* V2TaMoO8 (Cmmm): LDA density of states within about 0.4 eV of the Fermi level 0.624 states/eV per atom, spin polarisation near the Fermi level 43.36 %, largest spin moment on one atom 1.265 μB
* MgCd<sub>3</sub>S<sub>4</sub> (Amm2): PBE0@PBE calculated smallest direct gap 3.090 eV
* GeSn<sub>4</sub>C<sub>5</sub> (R3m): r2SCAN+rVV10 (remark: doubtful: it includes the strain energy of another functional's geometry) formation energy 1.11 eV/atom
* SnO, 2D sheet, under an in-plane biaxial strain of -1.6%: GGA-PBEsol mean distance to the nearest neighbour 2.136 Å, height between the outermost atoms 2.705 Å, shortest distance from Sn to its first shell of neighbours 2.136 Å
* Si<sub>5</sub>GeN<sub>8</sub> (Pm), biaxially strained by +1.5% in the (001) plane: r²SCAN hole mass (harmonic mean over directions) 1.044 m_e, mean in-plane stress, positive in tension 6.839 GPa
* rhombohedral Fe<sub>2</sub>S<sub>3</sub>O<sub>12</sub>, biaxially strained by +2% in the (0001) plane: GGA-PBEsol net magnetic moment 0.59 μB/atom
* hcp Co, biaxially strained by +2.4% in the (0001) plane: LDA density of states within about 0.2 eV of the Fermi level 0.908 states/eV per atom, spin polarisation near the Fermi level -52.67 %, largest spin moment on one atom 1.593 μB; vs experimental value: unstrained Co (P63/mmc): ordered moment 1.71 μB (powder, for Co)
* Sn<sub>2</sub>Si<sub>3</sub>Ge<sub>5</sub> (R3m): SevenNet-l3i5 (machine-learned potential) lowest optical phonon at the zone centre (negative if imaginary) 30.73 cm⁻¹